Ba3SiO5 (space group #140) by HISS → calculated maximum bandgap in the neighbourhood of the Fermi energy 5.642 eV, calculated E_gap (HOMO-LUMO) 5.642 eV
TlBi2Cl7 (space group #2) by DD-r2SCANH → calculated maximum bandgap in the neighbourhood of the Fermi energy 4.799 eV, calculated E_gap (HOMO-LUMO) 4.799 eV
ordered Ba0.8Sr0.2Te (space group #166), As(Te) (site 2 of 3), sublattice concentration 1/20 by HSE06 hybrid DFT (remark: doubtful: the run may have ended in a false, metastable or unconverged electronic or spin state) → calculated maximum bandgap in the neighbourhood of the Fermi energy 1.605 eV, calculated E_gap (HOMO-LUMO) 0.000 eV, maximum local spin moment 0.696 μB
SiO2 (space group #36), Ar(i)[0], 24-atom supercell by r2SCAN meta-GGA → calculated maximum bandgap in the neighbourhood of the Fermi energy 6.406 eV, calculated E_gap (HOMO-LUMO) 6.406 eV [measured: undoped SiO2 (P3121): band gap = 8.6 eV (XPS valence edge plus core-level electron energy loss onset)]
Ag2ZnCl4 (space group #82) by evGW0@r2SCAN → calculated maximum bandgap in the neighbourhood of the Fermi energy 4.540 eV, calculated E_gap (HOMO-LUMO) 4.540 eV
B2NP (space group #26), S(P), sublattice concentration 1/16 by DFT (PBEsol) (remark: doubtful: the cell isn't fully relaxed) → calculated maximum bandgap in the neighbourhood of the Fermi energy 0.790 eV, calculated E_gap (HOMO-LUMO) 0.000 eV
CsB3H3 (space group #225), V(Cs)[0], 28-atom supercell by B1WC → calculated maximum bandgap in the neighbourhood of the Fermi energy 4.471 eV, calculated E_gap (HOMO-LUMO) 0.000 eV, total magnetic moment per cell 1 μB, maximum local spin moment 0.087 μB
Ag2InGaTe4 (space group I-42m), neutral Ag-on-Ga antisite, 32-atom cell by HSE06 hybrid DFT → calculated maximum bandgap in the neighbourhood of the Fermi energy 0.484 eV, calculated E_gap (HOMO-LUMO) 0.000 eV [measured: AgGa0.5In0.5Te2 (alloy, I-42d): band gap = 1.12 eV (film, 295 K, optical absorption edge)]
ordered Mg0.25Hg0.25Zn0.5S (space group #160) by HSE06 hybrid DFT → calculated maximum bandgap in the neighbourhood of the Fermi energy 2.029 eV, calculated E_gap (HOMO-LUMO) 2.029 eV
alpha-SnF2 (space group C2/c), Ge substituting for Sn (3-fold site), 12.5% Ge by mBJ → calculated maximum bandgap in the neighbourhood of the Fermi energy 4.238 eV, calculated E_gap (HOMO-LUMO) 4.238 eV
CsCdBr3 (space group #194), V(Cd)[0], 30-atom supercell by HSE06 hybrid DFT → calculated maximum bandgap in the neighbourhood of the Fermi energy 3.901 eV, calculated E_gap (HOMO-LUMO) 0.091 eV, total magnetic moment per cell 2 μB, maximum local spin moment 0.178 μB [measured: undoped CsCdBr3 (P63/mmc): optical gap = 4.1 eV (experimental value quoted from earlier work)]
ordered In0.375Ga0.5Al0.125N (space group #156) by r2SCAN50 → calculated maximum bandgap in the neighbourhood of the Fermi energy 4.009 eV, calculated E_gap (HOMO-LUMO) 4.009 eV
CdHg3Zn2S6 (space group Cm), neutral Cd-on-Zn antisite (site 1 of 2), 36-atom cell by HSEsol → calculated maximum bandgap in the neighbourhood of the Fermi energy 1.242 eV, calculated E_gap (HOMO-LUMO) 1.242 eV
CaFeO2Cl (space group C2/m), Na substituting for Ca, 1 in 6 by HSE06 hybrid DFT (remark: not the ground state; doubtful) → calculated maximum bandgap in the neighbourhood of the Fermi energy 1.428 eV
Zn2Cr3AlSe8 (space group R-3m), neutral Se vacancy (next to 1 Al, 2 Cr and 1 Zn), 28-atom cell by r2SCAN meta-GGA → calculated maximum bandgap in the neighbourhood of the Fermi energy 0.454 eV, calculated E_gap (HOMO-LUMO) 0.000 eV
rhombohedral BaTiO3 (space group R3m), Pd substituting for Ti, 1 in 9 by mTASK → calculated maximum bandgap in the neighbourhood of the Fermi energy 2.277 eV, calculated E_gap (HOMO-LUMO) 2.277 eV [measured: undoped BaTiO3 (P4mm): band gap = 3.05 eV (approximate value)]
ferroelectric LiNbO3 by WC → calculated maximum bandgap in the neighbourhood of the Fermi energy 3.550 eV, calculated E_gap (HOMO-LUMO) 3.550 eV [measured: band gap = 4.0 eV (trigonal)]
Ge2PtSe2Te2, Sb(Ge) in a sheet, sublattice concentration 1/10 by HSE06 hybrid DFT → calculated maximum bandgap in the neighbourhood of the Fermi energy 0.963 eV, calculated E_gap (HOMO-LUMO) 0.000 eV
MgS (space group #186), As(S) (site 2 of 3), sublattice concentration 1/24 by r2SCAN meta-GGA → calculated maximum bandgap in the neighbourhood of the Fermi energy 2.564 eV, calculated E_gap (HOMO-LUMO) 0.000 eV
Mg2ZnS2Se (space group #36), Ga(Zn), sublattice concentration 1/8 by r2SCAN+D4 → calculated maximum bandgap in the neighbourhood of the Fermi energy 2.461 eV, calculated E_gap (HOMO-LUMO) 0.201 eV
Ga3Al4As6Sb (space group #44), Ga(Al)[0] (site 1 of 4), 28-atom supercell by N12 → calculated maximum bandgap in the neighbourhood of the Fermi energy 0.774 eV, calculated E_gap (HOMO-LUMO) 0.774 eV
CrCdO6I (space group #149), Cr(i)[0], 27-atom supercell by N12-SX (remark: not the ground state) → calculated maximum bandgap in the neighbourhood of the Fermi energy 1.693 eV, calculated E_gap (HOMO-LUMO) 1.016 eV, total magnetic moment per cell 9 μB, maximum local spin moment 2.673 μB
Zn3Al2Zr3N8 (space group #8), P(N) (site 5 of 6), sublattice concentration 1/16 by GW (G₀W₀@r2SCAN) → calculated maximum bandgap in the neighbourhood of the Fermi energy 2.182 eV, calculated E_gap (HOMO-LUMO) 2.182 eV
ordered AuBr0.5I0.5 (space group #67) by optPBE-vdW → calculated maximum bandgap in the neighbourhood of the Fermi energy 1.363 eV, calculated E_gap (HOMO-LUMO) 1.363 eV
beta-Y2Si2O7, Nb(Si), sublattice concentration 1/6 by AM05 → calculated maximum bandgap in the neighbourhood of the Fermi energy 4.055 eV, calculated E_gap (HOMO-LUMO) 0.279 eV
RbAgSiF6 (space group #149), He(i)[0], 27-atom supercell by HSE06 hybrid DFT → calculated maximum bandgap in the neighbourhood of the Fermi energy 5.477 eV, calculated E_gap (HOMO-LUMO) 5.477 eV
GaAl2B2N5 (space group #44), Si(Ga), sublattice concentration 1/5 by DFT (PBEsol) (remark: doubtful: this method may have relaxed the cell to another structure than the given one) → calculated maximum bandgap in the neighbourhood of the Fermi energy 2.879 eV
orthorhombic SiP2 (space group #62), Se(P) (site 1 of 4), sublattice concentration 1/32 by rVV10 → calculated maximum bandgap in the neighbourhood of the Fermi energy 1.030 eV, calculated E_gap (HOMO-LUMO) 0.000 eV [measured: undoped SiP2 (Pnma): optical gap = 2.06 eV (5.5 K, A-exciton photoluminescence)]
Rb2NaCrCl6 (space group #225), Ti(Cr), sublattice concentration 1/4 by BEEF-vdW → calculated maximum bandgap in the neighbourhood of the Fermi energy 1.689 eV, calculated E_gap (HOMO-LUMO) 0.000 eV
Sn3PO4F3 (space group P1), H substituting for O (1-fold site), 1 in 12 by DFT-LDA → calculated maximum bandgap in the neighbourhood of the Fermi energy 2.456 eV, calculated E_gap (HOMO-LUMO) 0.121 eV [measured: undoped Sn3PO4F3 (R3): band gap = 4.31 eV (powder, 295 K, diffuse reflectance)]
In2Ga4PAs5 (space group #8), Sn(In) (next to 2 As and 2 P), sublattice concentration 1/6 by r2SCAN meta-GGA → calculated maximum bandgap in the neighbourhood of the Fermi energy 0.475 eV, calculated E_gap (HOMO-LUMO) 0.000 eV
La2TeH4 (space group #166) by PBE0 → calculated maximum bandgap in the neighbourhood of the Fermi energy 3.207 eV, calculated E_gap (HOMO-LUMO) 3.207 eV